Compound & Symmetry & Case & Theory & V/N [Å³/atom] & observed \\
\hline
ZrReS$_{4}$ & P-6m2 & - & PBE+D3(BJ) & 19.4 & - \\
tetragonal BiOI & P4/nmm & - & PBE+D3(BJ) & 24.3 & volume = 24.34 Å³/atom (295 K, diffraction) \\
L12 ScGa$_{3}$ & - & - & LDA & 16.0 & volume = 17.17 Å³/atom (diffraction) \\
bronze-phase TiO$_{2}$ & - & -1.5% uniaxial strain along [010] & GFN1-xTB (tight binding) & 10.5 & unstrained TiO2 (P42/mnm): volume = 10.40 Å³/atom (diffraction) \\
In3GaAl3Sb7 & R3m & - & GGA-PBEsol & 31.5 & - \\
L12 NbRu$_{3}$ & Pm-3m & -2.4% biaxial strain in the (001) plane & PBE+D3(BJ) & 14.1 & - \\
HfZr$_{2}$NbO$_{8}$ & Pmm2 & - & PET-MAD-S 1.6 (machine-learned potential) & 11.0 & - \\
TiZr$_{2}$NbSi$_{4}$ & Pmmm & - & PET-MAD-S 1.6 (machine-learned potential) & 16.7 & - \\
In$_{3}$GaSe$_{2}$S$_{2}$ & P3m1 & - & PBE+D3(BJ) & 26.5 & - \\
SnO$_{2}$ & C2/c & - & MACE-MPA-0+D3(BJ) (machine-learned potential) & 15.1 & SnO2 (P42/mnm): volume = 11.92 Å³/atom (diffraction) \\
Nb4SeTe7 & Pm & - & rev-vdW-DF2 & 26.2 & - \\
Sn4S7Se & P3m1 & - & r²SCAN+D3(BJ) & 23.4 & - \\
Ba$_{3}$PbF$_{8}$ & Pm-3m & - & BLYP & 20.5 & - \\
In$_{2}$Ga$_{3}$P$_{2}$As$_{3}$ & Cm & +1% biaxial strain in the (010) plane & MACE-MPA-0 (machine-learned potential) & 25.1 & - \\
Sr$_{2}$ZrTiO$_{6}$ & Amm2 & at 4 GPa & GGA-PBEsol & 12.8 & - \\
alpha-quartz SiO2 & P3121 & +2% biaxial strain in the (11-20) plane & LDA & 11.8 & unstrained SiO2 (P3221): volume = 12.54 Å³/atom (diffraction) \\
Ca2HfRuO6 & #123 & - & GGA-PBE & 12.9 & - \\
Pt$_{2}$AuAg & C2/m & - & PET-OMat-S (machine-learned potential) & 16.5 & - \\
TaTi$_{4}$C$_{5}$ & R-3m & +1.5% biaxial strain in the (0001) plane & GGA-PBEsol & 10.4 & - \\
HfPtSe2Te2 & P2/m & - & rev-vdW-DF2 & 25.2 & - \\
CaPbW$_{2}$O$_{8}$ & I-4 & at 15 GPa & MACE-MPA-0 (machine-learned potential) & 12.7 & - \\
Ti3W3Ir2 & Pmm2 & -2.4% biaxial strain in the (001) plane & r²SCAN & 15.0 & - \\
ordered Si$_{0.1}$Ge$_{0.9}$ & R3m & - & WC & 23.1 & - \\
In$_{4}$Ga$_{4}$Se$_{6}$TeS & Amm2 & - & PET-OMAD-S (machine-learned potential) & 24.9 & - \\
ordered Hf$_{0.5}$Zr$_{0.5}$Se$_{2}$ & Cmmm & - & r²SCAN & 26.3 & - \\
Co$_{4}$AlSi & P-6m2 & - & SevenNet-0 (machine-learned potential) & 11.0 & - \\
Ca$_{3}$Ga & Fm-3m & - & GGA-PBEsol & 29.1 & - \\
TiTaNb$_{2}$N$_{4}$ & P4/mmm & at 3 GPa & optB86b-vdW & 10.5 & - \\
Cd4SSe2Te & Pm & +1.5% uniaxial strain along [010] & Stillinger-Weber (force field) & 28.6 & - \\
Sc$_{2}$H$_{3}$P$_{3}$O$_{9}$ & P6$_{3}$/m & +1.5% biaxial strain in the (0001) plane & r²SCAN & 14.2 & unstrained Sc2H3P3O9 (P63/m): volume = 13.52 Å³/atom (293 K, diffraction) \\
LiBiCl$_{4}$ & C2/m & - & PBE+D3(BJ) & 25.6 & - \\
GeSnO$_{3}$ & Amm2 & - & GGA-PBE & 13.9 & - \\